{"compound": "monoclinic Ti4GeSi7", "space_group": "C2, monoclinic", "method": "DFT-PBEsol", "length of lattice vector a [Å]": 4.791, "b-axis lattice constant [Å]": 8.206, "c lattice constant [Å]": 8.537, "β angle of the conventional unit cell [degrees]": 90.02}
{"compound": "tetragonal RuTiSr2O6", "space_group": "I4/m, tetragonal", "method": "DFT-PBE", "length of lattice vector a [Å]": 5.577, "c lattice constant [Å]": 7.887}
{"compound": "tetragonal NbC", "space_group": "I4/mmm, tetragonal", "system": "Ti_Nb, -0.8% biaxial strain in the (001) plane, 1/16 doping", "method": "DFT-PBEsol", "length of lattice vector a [Å]": 3.116, "c lattice constant [Å]": 4.455, "average nearest-neighbor distance at the 6-coordinate dopant site [Å]": 2.184, "relative change in mean atomic volume [%]": -0.161}
{"compound": "orthorhombic Co3FeB2", "space_group": "Fmm2, orthorhombic", "system": "Ru_Fe, substitution level 1/6", "method": "DFT-PBE", "length of lattice vector a [Å]": 4.260, "b-axis lattice constant [Å]": 7.135, "c lattice constant [Å]": 7.038, "average nearest-neighbor distance at the 15-coordinate dopant site [Å]": 2.513, "relative change in mean atomic volume [%]": 1.109}
{"compound": "BiSbS2Te", "system": "free-standing 2D crystal", "method": "DFT-PBEsol", "length of lattice vector a [Å]": 4.050, "mean NN distance [Å]": 2.789, "distance between the outermost atomic planes [Å]": 6.970, "average distance from S to its 3 nearest neighbors [Å]": 2.708}
{"compound": "Ag5Pb2O6", "space_group": "P-31m", "system": "Cu substituting for Ag (3-fold site), 1 in 10", "method": "DFT-PBEsol", "length of lattice vector a [Å]": 5.882, "c lattice constant [Å]": 6.387, "average nearest-neighbor distance at the 3-coordinate dopant site [Å]": 1.954, "relative change in mean atomic volume [%]": -1.662}
{"compound": "monoclinic Al4GaAs3Sb2", "space_group": "Cm, monoclinic", "system": "Sn_Al (site 4 of 4), substitution level 1/12", "method": "DFT-PBE", "length of lattice vector a [Å]": 7.344, "b-axis lattice constant [Å]": 4.237, "c lattice constant [Å]": 17.34, "average nearest-neighbor distance at the 4-coordinate dopant site [Å]": 2.788, "relative change in mean atomic volume [%]": 2.426}
{"compound": "InGaAs2", "space_group": "Cm", "method": "DFT-PBE", "length of lattice vector a [Å]": 7.310, "b-axis lattice constant [Å]": 4.224, "c lattice constant [Å]": 14.05, "density ρ [g/cm^3]": 5.199, "mean NN distance [Å]": 2.551, "average distance from As to its 4 nearest neighbors [Å]": 2.590}
{"compound": "monoclinic Al5Cu3Ni2", "space_group": "Cm, monoclinic", "method": "DFT-PBEsol", "length of lattice vector a [Å]": 11.80, "b-axis lattice constant [Å]": 3.994, "c lattice constant [Å]": 6.653, "β angle of the conventional unit cell [degrees]": 123.0}
{"compound": "orthorhombic GaZnMg14", "space_group": "Amm2, orthorhombic", "system": "Ag_Mg (site 7 of 7), substitution level 1/28", "method": "DFT-PBE", "length of lattice vector a [Å]": 10.02, "b-axis lattice constant [Å]": 6.330, "c lattice constant [Å]": 10.84, "average nearest-neighbor distance at the 12-coordinate dopant site [Å]": 3.074, "relative change in mean atomic volume [%]": -1.501}
{"compound": "trigonal Ga3InN4", "space_group": "P3m1, trigonal", "system": "Si_Ga (site 3 of 3), substitution level 1/12", "method": "DFT-PBE", "length of lattice vector a [Å]": 3.290, "c lattice constant [Å]": 10.85, "average nearest-neighbor distance at the 4-coordinate dopant site [Å]": 1.825, "relative change in mean atomic volume [%]": -0.482}
{"compound": "Cu4Zn", "space_group": "P-6m2", "system": "Fe substituting for Cu (site 4 of 5), 4.17% Fe", "method": "DFT-PBE", "length of lattice vector a [Å]": 2.596, "c lattice constant [Å]": 21.04, "average nearest-neighbor distance at the 12-coordinate dopant site [Å]": 2.567, "relative change in mean atomic volume [%]": -0.404}
{"compound": "trigonal MnNb2", "space_group": "P-3m1, trigonal", "method": "DFT-PBE", "length of lattice vector a [Å]": 4.356, "c lattice constant [Å]": 2.850, "density ρ [g/cm^3]": 8.535, "mean NN distance [Å]": 2.677, "separation of the closest pair of atoms [Å]": 2.677}
{"compound": "monoclinic Al2GaN3", "space_group": "Cm, monoclinic", "system": "Sn_Al (site 2 of 4), substitution level 1/12", "method": "DFT-r2SCAN", "length of lattice vector a [Å]": 11.63, "b-axis lattice constant [Å]": 3.164, "c lattice constant [Å]": 7.477, "average nearest-neighbor distance at the 4-coordinate dopant site [Å]": 2.136, "relative change in mean atomic volume [%]": 3.141}
{"compound": "sulvanite-type TaCu3S4", "system": "P_S, substitution level 1/16", "method": "DFT-PBEsol", "length of lattice vector a [Å]": 5.419, "average nearest-neighbor distance at the 4-coordinate dopant site [Å]": 2.320, "relative change in mean atomic volume [%]": 0.213}
{"compound": "trigonal Ga3InSe3S", "space_group": "P3m1, trigonal", "system": "Hg_Ga (next to 1 Ga and 3 Se), 8.33% Hg doping", "method": "PBE+D3(BJ)", "length of lattice vector a [Å]": 3.816, "c lattice constant [Å]": 15.85, "average nearest-neighbor distance at the 4-coordinate dopant site [Å]": 2.626, "relative change in mean atomic volume [%]": 0.393}
{"compound": "rhombohedral AlLiPI", "space_group": "R3m, rhombohedral", "system": "Zn_Li, substitution level 1/7", "method": "DFT (LDA)", "length of lattice vector a [Å]": 4.184, "c lattice constant [Å]": 19.63, "average nearest-neighbor distance at the 3-coordinate dopant site [Å]": 2.325, "relative change in mean atomic volume [%]": 1.087}
{"compound": "orthorhombic SnSrS3", "space_group": "Pnma, orthorhombic", "system": "In_Sn, 25% In doping", "method": "DFT-PBEsol", "length of lattice vector a [Å]": 8.023, "b-axis lattice constant [Å]": 3.885, "c lattice constant [Å]": 14.22, "average nearest-neighbor distance at the 6-coordinate dopant site [Å]": 2.625, "relative change in mean atomic volume [%]": -0.099}
{"compound": "BAlN2", "system": "thin (11-20)-oriented layer, roughly 9 angstroms thick, using the ordered phase's crystallographic axes", "method": "DFT-PBEsol", "length of lattice vector a [Å]": 4.675, "b-axis lattice constant [Å]": 4.942, "mean NN distance [Å]": 1.594, "distance between the outermost atomic planes [Å]": 7.429}
{"compound": "hexagonal LiO", "space_group": "P-62m, hexagonal", "system": "Cl_O (site 2 of 2), substitution level 1/18", "method": "DFT-PBEsol", "length of lattice vector a [Å]": 5.460, "c lattice constant [Å]": 4.536, "mean separation between the doped site and its nearest neighbour (NN) [Å]": 2.314, "relative change in mean atomic volume [%]": 21.21}
{"compound": "trigonal Ti4BNS2", "space_group": "P-3m1, trigonal", "system": "As_N, substitution level 1/4", "method": "DFT-PBEsol", "length of lattice vector a [Å]": 3.262, "c lattice constant [Å]": 11.14, "average nearest-neighbor distance at the 6-coordinate dopant site [Å]": 2.394, "relative change in mean atomic volume [%]": 4.623}
{"compound": "tetragonal MnCuSb", "space_group": "I-4m2, tetragonal", "system": "Pb_Sb, substitution level 1/8", "method": "DFT-PBEsol", "length of lattice vector a [Å]": 4.258, "c lattice constant [Å]": 5.917, "average nearest-neighbor distance at the 4-coordinate dopant site [Å]": 2.636, "relative change in mean atomic volume [%]": 0.532}
{"compound": "tetragonal ZnMgO2", "space_group": "I41/amd, tetragonal", "method": "DFT-PBE", "length of lattice vector a [Å]": 4.283, "c lattice constant [Å]": 8.634, "density ρ [g/cm^3]": 5.103, "mean NN distance [Å]": 2.122, "separation of the closest pair of atoms [Å]": 2.115}
{"compound": "PtCoO2", "space_group": "R-3m", "expt.": "a = 2.82, c = 17.8 Å (delafossite)", "method": "DFT (LDA)", "length of lattice vector a [Å]": 2.786, "c lattice constant [Å]": 17.61, "density ρ [g/cm^3]": 12.03, "mean NN distance [Å]": 1.898, "average distance from Pt to its 2 nearest neighbors [Å]": 1.978}